formula & space group & system & functional & volume [Å³/atom] & expt. \\
\hline
PbMnF$_{6}$ & No. 148 & - & r²SCAN+U & 15.4 & - \\
beta-InSe & - & - & vdW-DF3-opt2 & 29.7 & - \\
NaUF$_{6}$ & No. 225 & - & r²SCAN & 20.6 & - \\
perovskite KMgH$_{3}$ & - & - & HSE06 & 12.8 & volume = 13.04 Å³/atom (diffraction) \\
CsGaSe$_{3}$ & No. 14 & - & PBE & 35.8 & volume = 32.34 Å³/atom (diffraction) \\
sulvanite-type Cu$_{3}$NbSe$_{4}$ & - & - & r²SCANh & 22.9 & - \\
NiMn$_{2}$WO$_{6}$ & No. 146 & - & r²SCAN+U & 11.2 & - \\
U3TiSb5 & P63/mcm & - & PBEsol & 23.4 & - \\
BaRuP & No. 198 & - & r²SCAN+rVV10 & 22.7 & - \\
Th$_{2}$MnSi$_{2}$ & No. 127 & - & r²SCAN & 22.5 & - \\
CsMn$_{4}$As$_{3}$ & No. 123 & - & PBE & 22.5 & - \\
BeP$_{2}$O$_{4}$F$_{4}$ & No. 92 & - & r²SCAN+rVV10 & 12.7 & - \\
BiCoAsO6 & P312 & - & r²SCAN+U & 11.5 & - \\
K$_{3}$Mn$_{2}$Si$_{2}$O$_{8}$ & No. 3 & - & PBE & 16.0 & - \\
NaNi2TeO6 & P1 & - & r²SCAN+rVV10 & 10.5 & - \\
YURh$_{6}$B$_{2}$ & No. 225 & - & PBE & 14.9 & - \\
Mo$_{5}$P$_{3}$S$_{2}$ & No. 187 & - & PBE & 14.6 & - \\
Li$_{4}$FeNiSi$_{6}$ & No. 164 & nonmagnetic calculation & r²SCAN & 13.2 & - \\
Cs$_{3}$Sb & No. 194 & - & HSE06+D3 & 45.5 & - \\
CuTa$_{2}$WS$_{6}$ & No. 182 & - & PBE & 17.7 & - \\
infinite-layer LaNiO$_{2}$ & - & - & r²SCAN+U & 13.2 & - \\
HgTeS$_{3}$ & No. 62 & - & r²SCAN+rVV10 & 23.9 & - \\
Ba3In2P4 & C2/c & - & PBE & 30.7 & - \\
BaNiP2 & Cmcm & - & r²SCAN & 31.4 & - \\
VRhPt & Cmcm & - & r²SCAN & 13.9 & - \\
Al$_{2}$V$_{3}$Mo$_{7}$O$_{18}$ & No. 143 & - & r²SCAN+U & 10.9 & - \\
B1 RbF & - & - & HSE06 & 23.0 & volume = 22.43 Å³/atom (diffraction) \\
SmBi$_{2}$O$_{4}$Cl & No. 123 & - & PBE & 17.8 & volume = 16.90 Å³/atom (diffraction) \\
Mg$_{2}$PdP & No. 225 & - & r²SCAN & 16.4 & - \\
NaInV2Cl6 & P312 & - & r²SCAN & 24.8 & - \\
Sc$_{2}$MgGe$_{2}$ & No. 127 & - & PBEsol & 18.9 & - \\
LaLuF$_{6}$ & No. 11 & - & r²SCAN & 12.9 & - \\